{"formula": "2H-tungsten(IV) selenide", "sg": "P6_3/mmc, No. 194", "case": "under +3.38% shear between [1-100] and [11-20]", "xc": "HSE06 hybrid DFT", "median optical transition energy [eV]": 4.915}
{"formula": "Cu9In2Ge", "sg": "P4/mmm", "xc": "MACE-MPA-0 (machine-learned potential)", "C44 [GPa]": 51.28, "Hill-averaged Poisson ratio": 0.351, "polycrystalline P-wave velocity [km s⁻¹]": 4.341, "transverse elastic wave velocity in the polycrystal [km s⁻¹]": 2.083, "θD^el [K]": 290.1}
{"formula": "PrPtPdIn", "sg": "P63mc", "xc": "DFT (PBEsol)", "heat of formation [eV/atom]": -0.79}
{"formula": "MnAl6Ge2", "sg": "P-62m", "case": "on the lattice of MnAl6Sn2", "xc": "DFT (PBEsol)", "magnetic moment [μ_B/atom]": 0.06}
{"formula": "copper aluminium disulphide", "sg": "P4_2/m, No. 84", "xc": "HSE06 hybrid DFT", "heat of formation [eV/atom]": -0.87}
{"formula": "indium sesquitelluride", "sg": "Cmc2_1, No. 36", "case": "under biaxial strain of -0.5% in the (001) plane", "experiment": "unstrained In2Te3 (F-43m): density 5.78 g/cm³ (300 K)", "xc": "HSE06+D3", "lattice parameter a [Å]": 4.358, "b lattice parameter [Å]": 21.71, "lattice parameter c [Å]": 7.156, "ρ_calc [g/cm³]": 6.009, "⟨dNN⟩ [Å]": 2.804, "shortest Te nearest-neighbour distance [Å]": 2.747}
{"formula": "Ir2Nb", "sg": "C2/m, No. 12", "xc": "HSE06 hybrid DFT", "calculated VBM–CBM gap [eV]": 0.00}
{"formula": "TiAlLiSe4", "sg": "I-4, No. 82", "xc": "DFT (PBEsol)", "bulk elastic modulus [GPa]": 21}
{"formula": "Zn2Cd5STe6", "sg": "Cm, No. 8", "xc": "r2SCAN meta-GGA", "volume [Å^3/atom]": 31.7}
{"formula": "TiCrN2", "sg": "Pm, No. 6", "case": "same cell size and shape as CrWN2", "xc": "r2SCAN meta-GGA", "magnetic moment [μ_B/atom]": 0.20}
{"formula": "elemental bismuth-IV", "case": "under biaxial strain of -1.5% in the (010) plane", "xc": "DFT (PBEsol)", "largest Bi–ligand distance in the first coordination shell [Å]": 3.648, "(010) out-of-plane strain [%]": 1.585}
{"formula": "ordered In0.8Al0.1Ga0.1P0.6Sb0.4", "sg": "C2, No. 5", "xc": "PET-OMAD-S (machine-learned potential)", "heat of formation [eV/atom]": -0.14}
{"formula": "D022 niobium trialuminide", "xc": "LAK", "volume [Å^3/atom]": 16.1}
{"formula": "copper(II) metavanadate", "sg": "P-1, No. 2", "case": "+2% uniaxial deformation along [001]", "experiment": "unstrained CuV2O6 (triclinic, P-1): ordered moment 0.7 μB (for Cu, 0 K, powder neutron diffraction with NMR extrapolation)", "xc": "TASK", "largest local spin magnetic moment μ_spin [Bohr magnetons]": 0.652}
{"formula": "VFe", "sg": "Imma", "experiment": "VFe (Pm-3m): volume 12.32 Å³/atom (diffraction)", "xc": "DFT-LDA", "remark": "doubtful", "volume [Å^3/atom]": 11.0}
{"formula": "LaCmBr3Cl3", "sg": "P-6, No. 174", "case": "+3% uniaxial deformation along [11-20]", "xc": "DFT (PBEsol)", "largest local spin magnetic moment μ_spin [Bohr magnetons]": 6.729, "E_strained − E_unstrained [meV/atom]": 2.054, "σ_uniaxial (tensile > 0) [GPa]": 0.857}
{"formula": "AlLiNiSc", "sg": "F-43m, No. 216", "xc": "DFT (PBEsol)", "heat of formation [eV/atom]": -0.45}
{"formula": "CrRh6Ag", "sg": "P4/mmm", "xc": "PBEsol+SOC", "magnetic moment [μ_B/atom]": 0.06}
{"formula": "YMnRuGe2", "sg": "I-4m2", "xc": "r2SCAN meta-GGA", "DOS near EF (about ±0.2 eV) [states/eV per atom]": 0.323, "near-EF spin polarization [%]": 16.15, "largest local spin magnetic moment μ_spin [Bohr magnetons]": 3.254}
{"formula": "C8H5ClN4", "sg": "P-1, No. 2", "xc": "rVV10", "calculated VBM–CBM gap [eV]": 2.50}
{"formula": "SnInSc", "sg": "Cmcm, No. 63", "xc": "DFT (PBEsol)", "calculated VBM–CBM gap [eV]": 0.00}
{"formula": "scheelite LuLF", "case": "initialized in the C2/c phase", "experiment": "band gap 10.4 eV (scheelite, single crystal)", "xc": "HSE06@PBE", "calculated VBM–CBM gap [eV]": 10.29}
{"formula": "HfAgBaNaS4", "sg": "P-42c, No. 112", "xc": "DFT (PBEsol)", "electron effective mass m* [m_0]": 0.75}
{"formula": "InScY2Na4Te8", "sg": "C2/m, No. 12", "xc": "HSE06 hybrid DFT", "remark": "doubtful: the gap is so narrow that the bands may be inverted", "electron effective mass m* [m_0]": 0.13}
{"formula": "Ba3ZnP2O", "sg": "P4/mmm", "xc": "MS-B86bl", "orientationally averaged effective hole mass (harmonic average) [m_0]": 0.412}
{"formula": "stannite ZnCu2SiTe4", "sg": "I-42m, No. 121", "case": "+3% equibiaxial strain in (110), other strain components zero", "experiment": "unstrained ZnCu2SiTe4 (stannite, I-42m): band gap 1.47 eV (300 K, direct)", "xc": "B3LYP", "calculated Eg^dir [eV]": 1.178}
{"formula": "CoPd3", "sg": "Cmmm", "xc": "PET-OMat-S (machine-learned potential)", "modulus of rigidity (Hill average) [GPa]": 63.51, "polycrystalline Young's modulus (Hill) [GPa]": 166.7, "Hill-averaged Poisson ratio": 0.312, "polycrystalline P-wave velocity [km s⁻¹]": 4.620, "transverse elastic wave velocity in the polycrystal [km s⁻¹]": 2.414, "θD^el [K]": 330.4}
{"formula": "MgSnN2", "sg": "Cm", "xc": "DFT (PBEsol)", "volume [Å^3/atom]": 14.0}
{"formula": "ordered Sn0.4Ge0.3Si0.3", "sg": "Imm2, No. 44", "case": "-4.5% equibiaxial strain in (001), other strain components zero", "xc": "r2SCAN meta-GGA", "⟨dNN⟩ [Å]": 2.468, "shortest Si nearest-neighbour distance [Å]": 2.357, "largest Si–ligand distance in the first coordination shell [Å]": 2.519}
{"formula": "Co4W2Nb", "sg": "I4mm, No. 107", "case": "same cell size and shape as NbW2Mo4", "xc": "r2SCAN meta-GGA", "magnetic moment [μ_B/atom]": 1.23}
{"formula": "Cu5Pt3", "sg": "P4mm, No. 99", "xc": "HSE06 hybrid DFT", "DOS near EF (about ±0.2 eV) [states/eV per atom]": 0.324}
{"formula": "GaCuDy2", "sg": "P4/mmm, No. 123", "case": "-1.5% uniaxial deformation along [001]", "xc": "HISS", "remark": "not the ground state", "magnetic moment [μ_B/atom]": 2.58}